First-principles data

3R-LaCuO2 / Boltzmann equation in the hybrid HSE06 / HSE06 BTE fraction of phonon thermal conductivity arising from intermode tunneling at 300 K 1.00 % / κL,max/κL,min at 300 K (HSE06, BTE) 1.69 / κL along the lowest-κ direction at 300 K (HSE06, BTE) 14.33 W/mK / mean relative phonon linewidth at 300 K (BTE, HSE06) 2.70 % / direction-averaged lattice thermal conductivity κ_lat at 300 K from the HSE06 phonon BTE 17.64 W/mK / HSE06 mean lattice thermal conductivity κ_lat at 300 K including boundary scattering in 20 nm grains 3.73 W/mK
Be2TeSe (space group No. 115) / hybrid DFT (HSE06) / calculated band-gap energy 2.60 eV
DyMgAl (space group P-62m) / DFT (r2SCAN) / cell volume per atom 23.5 Å³/atom
Sc3RuSi3 (space group No. 12), spin-orbit: if heavy / linear response in r2SCAN / electron-phonon mass enhancement parameter λ 0.26
Ag6Au3In (space group No. 11) / DFT (r2SCAN) / ΔHf -0.06 eV per atom
Sr2DyTaO6 (space group No. 14) / r2SCAN+rVV10 (remark: without LO-TO splitting) / highest Γ-point phonon frequency 810 cm⁻¹
Magnéli phase V5O9 (space group P-1) / r2SCAN+U / cell volume per atom 10.1 Å³/atom; vs observed: volume = 9.99 Å³/atom (diffraction)
Cs3Tl(SO4)2 (space group Pmn21) / r2SCAN, of the electrons alone, at long wavelengths / optical anisotropy Δn 0.014 / n 1.629